Computed values

Calculations on tetragonal Cs2PbCl2At2 [No. 139] (-1% uniaxial strain along [110]) with PBEsol yield a static dielectric constant of 11.3.

Calculations on monoclinic CO2 [No. 5] (-2% biaxial strain in the (001) plane) with PBEsol yield a static dielectric constant of 5.4. Experimentally, unstrained CO2 (Pa-3) has a static permittivity of 2.12 (polycrystal, 96% dense, time-domain reflectometry).

With PBEsol, we obtain for monoclinic InGaAlP2As [No. 8] (remark: doubtful) a static dielectric constant of 13.3.

With PBEsol, we obtain for Fr2KInH2F4 [I4/mmm] a static dielectric constant of 10.4.

Calculations on Li2CdSiS3Te [Cm] with r2SCAN yield a static dielectric constant of 8.2.

With r2SCAN, we obtain for orthorhombic Zn5S4Te [No. 44] a static dielectric constant of 9.2.

Calculations on orthorhombic CaGeO3 perovskite (-1.5% biaxial strain in the (100) plane) with r2SCAN yield a static dielectric constant of 16.3. Experimentally, CaGeO3 (perovskite, Pnma) has a static permittivity of 25 (approximate, decompressed high-pressure phase, infrared reflectivity).

With r²SCAN+D3(BJ)-ATM, we obtain for trigonal SrPtSeO6 [No. 149] (on the lattice of SrPtWO6) a static dielectric constant of 10.6.

Calculations on monoclinic Sr2Bi2O2Te3 [No. 12] with PBEsol (remark: doubtful) yield a static dielectric constant of 39.0.

Calculations on rhombohedral LiCa2AgCl6 [No. 146] with r²SCAN+D4 yield a static dielectric constant of 8.0.

Calculations on monoclinic Pb3S2Cl2 [No. 12] with PBEsol yield a static dielectric constant of 34.3.

Calculations on monoclinic Li4TiSnO6 [No. 12] with PBEsol yield a static dielectric constant of 20.2.

With PBEsol, we obtain for Li2MgZnN2 [R3m] (+4.5% shear strain between [11-20] and [1-100]) a static dielectric constant of 13.2.

With N12, we obtain for LuAuO2 [R-3m] a static dielectric constant of 11.1.

With r2SCAN, we obtain for monoclinic CsRbAs2F8 [No. 5] a static dielectric constant of 5.8.

Calculations on rhombohedral Ag3VS3Se [No. 160] with PBEsol (remark: doubtful) yield a static dielectric constant of 6.9.